Simulation summary

When neutral interstitial rubidium (Rb_{i}) in vacancy-ordered double perovskite Rb2WCl6 (36-atom cell) is calculated with PBE (remark: doubtful: the average over energy may be far from the value at the Fermi level itself, and can even change the other way), the electronic DOS in a window of about ±0.4 eV centered on the Fermi energy is 0.800 states/eV per atom. When GaSb is calculated with PBEsol, the unit-cell parameter a is 6.114 angstrom. Experimentally, GaSb (F-43m) has a = 6.12 Å (zincblende, 293 K). When trigonal FeCo2(0001) surface (P-3m1) (12.3 Å film) is calculated with PBEsol, the total magnetic moment per atom is 1.99 μB/atom. When Te substituting for S in a sheet of NbS2 (1 in 24) is calculated with GFN1-xTB (tight binding), the electronic DOS in a window of about ±0.4 eV centered on the Fermi energy is 0.743 states/eV per atom. We ran PBEsol on NiPtGeSi (Pmn21) and found that its electronic DOS in a window of about ±0.2 eV centered on the Fermi energy is 0.302 states/eV per atom. When a neutral missing molybdenum atom (VMo) (next to 6 Se) in hexagonal MoSSe (P-6m2) (24-atom cell, from the pure elements) is calculated with r2SCAN (remark: doubtful: it includes the strain energy of another functional's geometry), the defect formation energy is 5.41 eV. When a two-dimensional structure of trigonal H2P2ZrO6 (P-3m1) (2 layers) is calculated with LDA, the electron affinity (EA) is 2.50 eV. We ran LDA on a (001)-oriented film of MnB (about 8 Å thick, with Co for the outermost Mn) and found that its total magnetic moment per atom is 0.63 μB/atom. When the (10-10) surface of wurtzite AlSb (P63mc) (11.3 Å film) is calculated with MS2 (remark: doubtful: it includes the strain energy of another functional's geometry), the surface energy is 0.62 J/m^2. We ran PBEsol on a bismuth substitutional on germanium (BiGe) in trigonal MgGeN2 (P3m1) (under -0.5% of biaxial strain in the (0001) plane (on the ordered crystal's own axes), 1 in 9) (remark: doubtful: the moment doesn't fit the electron count, so bands are partly filled on this k-mesh) and found that its total magnetization of the cell is 0.778 μ_B and its maximum spin magnetic moment on a single atom is 0.125 μ_B. When a two-dimensional structure of MoO3-II (P21/m) (2 layers) is calculated with r2SCAN+rVV10, the calculated Eg is 1.98 eV. Experiment gives bulk MoO3 (α, orthorhombic, Pnma) an optical gap of 3.1 eV (powder, 298 K, approximate, UV-Vis diffuse reflectance). We ran r2SCAN on a barium substitutional on strontium (BaSr) in cubic SrSi2 (P4132) (1 in 16) and found that its ΔE_sub is 0.02 eV. When a phosphorus substitutional on carbon (PC) (site 2 of 2) in tetragonal Si4C3Ge (P-4m2) (1 in 12) is calculated with r2SCAN (remark: doubtful: it includes the strain energy of another functional's geometry), the ΔE_sub is 1.66 eV. We ran r2SCAN+D3(BJ) on a neutral missing arsenic atom (VAs) (site 2 of 5) in rhombohedral In7P2As5 (R3m) (42-atom cell, from the pure elements) (remark: doubtful: it includes the strain energy of another functional's geometry) and found that its defect formation energy is 3.06 eV. When trirutile MgTa2O6(001) surface (13.8 Å film) is calculated with PBEsol, the electron affinity (EA) is 4.82 eV. When tetragonal ordered Mg0.25Zn0.75O (I-42m) (under +2.4% of biaxial strain in the (001) plane) is calculated with HSE06@PBE, the calculated largest energy gap near the Fermi level is 2.998 eV and the calculated gap between the highest occupied and lowest unoccupied levels is 2.998 eV. In experiments on Mg0.25Zn0.75O (alloy, P63mc), the band gap is 3.83 eV (film, optical absorption). We ran r2SCAN+D3(BJ) on a neutral missing gallium atom (VGa) (next to 4 P) in orthorhombic ordered GaP0.75As0.25 (Amm2) (32-atom cell) (remark: doubtful: the moment doesn't fit the electron count, so bands are partly filled on this k-mesh) and found that its total magnetization of the cell is 1.534 μ_B and its maximum spin magnetic moment on a single atom is 0.214 μ_B. When W(110) surface (11.2 Å film) is calculated with PW91 (remark: doubtful: it includes the strain energy of another functional's geometry), the surface energy is 3.16 J/m^2. Experiment gives W (Im-3m) a mean surface energy of 2.8 J/m² (crystal-vapor). We ran PET-OMat-S (machine-learned potential) on a titanium substitutional on hafnium (TiHf) in trigonal HfNbAlC (P-3m1) (1 in 8) and found that its ΔE_sub is 0.02 eV. We ran MACE-MPA-0 (machine-learned potential) on In2Ga3As5 (Imm2) and found that its formation energy from the elements is -0.29 eV atom⁻¹. We ran vdW-DF-cx on the (100) surface of In4AlP2As3 (I-4m2) (6.3 Å film) (remark: doubtful: it includes the strain energy of another functional's geometry) and found that its surface energy is 0.77 J/m^2. We ran PBEsol on a silicon substitutional on aluminum (SiAl) in tetragonal RuCuAl2 (P4/mmm) (1 in 16) and found that its unit-cell parameter a is 3.032 angstrom, its lattice constant c is 5.648 angstrom, its average nearest-neighbor distance at the 14-coordinate dopant site is 2.721 angstrom and its change in cell volume per atom is -0.523 %. We ran PBEsol on a neutral missing oxygen atom (VO) (next to 1 Ge and 2 Sn) in orthorhombic ordered Sn0.5Ge0.5O2 (Pnc2) (24-atom cell, from the pure elements) and found that its defect formation energy is 3.77 eV. We ran LDA on a neutral missing oxygen atom (VO) (site 3 of 3) in orthorhombic SiO2 (Ima2) (36-atom cell, Si-rich) (remark: doubtful: it relaxed to a cell whose proportions differ from the given one's by over 8%) and found that its defect formation energy is 1.15 eV. We ran LDA on monoclinic ordered Ga0.5Al0.5N (Cm) and found that its calculated largest energy gap near the Fermi level is 3.042 eV and its calculated gap between the highest occupied and lowest unoccupied levels is 3.042 eV. When anatase-type ZrO2 (I41/amd) is calculated with MACE-MPA-0 (machine-learned potential), the bulk modulus B is 153 GPa. Measurements on ZrO2 (phase not stated) find a bulk modulus of 212 GPa. We ran PBEsol on orthorhombic Ti3MoCN(010) surface (Imm2) (4.2 Å film) and found that its electronic DOS in a window of about ±0.2 eV centered on the Fermi energy is 0.816 states/eV per atom. We ran PBEsol on a neutral missing cesium atom (VCs) in cubic Cs2ScAgCl6 (Fm-3m) (30-atom cell) and found that its total magnetization of the cell is 1.001 μ_B and its maximum spin magnetic moment on a single atom is 0.136 μ_B. We ran HSE06@PBE on monoclinic LiBO2(010) surface (P21/c) (8.7 Å film) and found that its IP is 7.78 eV. When orthorhombic MgTaVO6 (Amm2) is calculated with HSE06 (remark: doubtful: it includes the strain energy of another functional's geometry), the formation energy referenced to the Amm2 phases of MgV2O6 and MgTa2O6 is 15.27 meV/atom. When a (001)-oriented film of TiAl2 (about 12 Å thick) is calculated with LDA, the unit-cell parameter a is 3.894 angstrom, the cell parameter along the b axis is 3.894 angstrom, the average nearest-neighbor distance is 2.685 angstrom and the vertical distance between the top and bottom atoms is 10.20 angstrom. When tetragonal Y2InCu (P4/mmm) is calculated with SevenNet-l3i5 (machine-learned potential), the polycrystalline shear modulus in the Voigt-Reuss-Hill approximation is 22.20 GPa, the Young's modulus (Voigt–Reuss–Hill average) is 59.78 GPa, the formation energy referenced to the Pm-3m phases of YCu and YIn is 41.85 meV/atom, the Poisson's ratio (Voigt–Reuss–Hill average) is 0.346, the longitudinal sound velocity vl (polycrystalline) is 3.953 km/s and the transverse acoustic velocity vT in polycrystalline form is 1.918 km/s.